Calculated properties

cubic Sr1 Tl1 [Pm-3m], keeping the SrHg lattice
functional: r2SCAN
density of states within about 0.2 eV of the Fermi level: 0.495 states/eV per atom
mean Fermi velocity: 8.813 10⁵ m/s

orthorhombic Al1 In2 N3 [Cmc2₁]
functional: PET-OMAD-S+D3(BJ) (machine-learned potential)
volume: 13.3 Å³/atom

MgInAlO4 [Imma], +2% uniaxial strain along [001], other dimensions held
functional: HSE06@PBE
calculated smallest direct gap: 4.184 eV

Co3NiSi4 [R3], on the lattice of Co3PtSi4
functional: PBE
calculated band gap: 0.00 eV

ZnSe [P4/nmm], -1.5% biaxial strain in the (001) plane
functional: PBE+D3(BJ)
volume: 21.4 Å³/atom
measured: unstrained ZnSe (F-43m): volume = 22.55 Å³/atom (diffraction)

rock salt gallium monophosphide
functional: RPBE
volume: 17.7 Å³/atom
measured: GaP (F-43m): volume = 20.24 Å³/atom (diffraction)

Mo4SSe7 [Pm]
functional: HSE06@PBE
calculated smallest direct gap: 1.479 eV

monoclinic ordered Sn₀.₅Si₀.₅O₂ [C2]
functional: MACE-MPA-0 (machine-learned potential)
volume: 18.9 Å³/atom

orthorhombic Ge5 Mn3 Y2 [Ibam]
functional: PBE
largest spin moment on one atom: 2.080 μB

tetragonal Ni1 P4 Si3 [I-42m], at 4 gigapascals
functional: r2SCAN
volume: 16.7 Å³/atom
measured: Ni1 P4 Si3 (I-42m) at ambient pressure: volume = 17.22 Å³/atom (diffraction)

tetragonal O6 Sn1 Sr2 Zr1 [P4mm]
functional: PBEsol
volume: 13.8 Å³/atom

trigonal ordered Hg₀.₂₅Cd₀.₇₅S₀.₅Se₀.₅ [P3m1]
functional: SevenNet-0 (machine-learned potential)
volume: 28.3 Å³/atom